{"compound": "Pt3SiY4", "space_group": "Pmm2", "system": "neutral vacancy on the Y sublattice, Y-rich", "method": "DFT (r2SCAN)", "energy of formation [eV]": 3.48}
{"compound": "Br24Cs16Hg7I8Zn(22-1) surface", "space_group": "Cm", "method": "DFT (r2SCAN)", "γ_surf [J/m2]": 0.09}
{"compound": "CaEr2Te4", "space_group": "P2/m", "method": "G0W0 from r2SCAN", "remark": "4f levels left out", "computed QP gap at the G0W0 level [eV]": 1.81}
{"compound": "GeKSe4Sm", "space_group": "P21", "method": "G0W0 from r2SCAN", "remark": "4f levels left out", "computed QP gap at the G0W0 level [eV]": 3.16, "lab value": "band gap = 2.2 eV"}
{"compound": "wurtz-stannite Cu2HgS4Si", "method": "hybrid DFT (HSE06)", "computed direct band gap [eV]": 1.69, "computed fundamental gap including spin–orbit effects [eV]": 1.69, "mass density [g/cm³]": 5.14, "energy relative to the most stable decomposition products [meV per atom]": -30, "lab value": "density = 5.2271 g/cm³ (orthorhombic, X-ray density)"}
{"compound": "Pt5Sr(21-30) surface", "space_group": "P6/mmm", "method": "DFT (r2SCAN)", "γ_surf [J/m2]": 1.64}
{"compound": "inverse spinel dizinc stannate", "space_group": "Imma", "system": "interstitial Mg atom", "method": "the study of a defect (r2SCAN, against HSE06's band edges)", "defect formation energy (DFE) with E_F at the center of the band gap, under defect-favoring growth conditions [eV]": -0.10, "energy to form the interstitial from its elemental reservoir at a mid-gap Fermi level [eV]": -3.33}
{"compound": "N3Sc2Ti2", "space_group": "R-3m", "method": "DFT (r2SCAN)", "rigidity modulus [GPa]": 129, "Young's modulus [GPa]": 319}
{"compound": "CaAl2O4", "space_group": "Pna21", "system": "(010) surface", "method": "DFT (r2SCAN)", "γ_surf [J/m2]": 1.15}
{"compound": "NbTaV", "space_group": "Fmm2", "method": "DFT (r2SCAN)", "E_form [eV per atom]": 0.04}
{"compound": "Ba3Fe3Ge2NbO14", "space_group": "P321", "method": "r2SCAN+U", "remark": "the magnetic order is undecided", "net spin moment [μ_B/atom]": 0.22}
{"compound": "BiIMgSe2(20-1) surface", "space_group": "C2/m", "method": "DFT (r2SCAN)", "γ_surf [J/m2]": 0.29}
{"compound": "Ba5Ga4Se10(111) surface", "space_group": "Fmm2", "method": "DFT (r2SCAN)", "γ_surf [J/m2]": 0.43}
{"compound": "S2ScTl", "space_group": "R-3m", "method": "DFT (r2SCAN)", "net spin moment [μ_B/atom]": 0.00}
{"compound": "Ca4TeS3", "space_group": "I4/mmm", "method": "DFT (r2SCAN)", "volume [A^3/atom]": 25.6}
{"compound": "AsBi3Te6", "space_group": "Pm", "method": "hybrid DFT (HSE06)", "computed E_g [eV]": 0.91}
{"compound": "barite-type barium manganate(VI)", "method": "r2SCAN+rVV10", "rigidity modulus [GPa]": 18, "Young's modulus [GPa]": 49}
{"compound": "AlCuSe4Si", "space_group": "I-4", "method": "hybrid DFT (HSE06)", "computed direct band gap [eV]": 3.16, "computed fundamental gap including spin–orbit effects [eV]": 2.99}
{"compound": "BRe3", "space_group": "Cmcm", "method": "DFT (r2SCAN)", "net spin moment [μ_B/atom]": 0.00}
{"compound": "Bi2Sr", "space_group": "P21/m", "method": "r2SCAN+rVV10", "volume [A^3/atom]": 33.8}
{"compound": "Pd4Si", "space_group": "Cmmm", "method": "DFT (r2SCAN)", "E_form [eV per atom]": -0.47}
{"compound": "In4Se8Sn", "space_group": "I-4", "method": "r2SCAN+rVV10", "bulk modulus [GPa]": 30}
{"compound": "spinel magnesium gallium oxide", "space_group": "Fd-3m", "method": "hybrid DFT (HSE06)", "computed E_g [eV]": 5.14}
{"compound": "As2Ca2Cd(010) surface", "space_group": "Cm", "method": "DFT (r2SCAN)", "γ_surf [J/m2]": 0.99}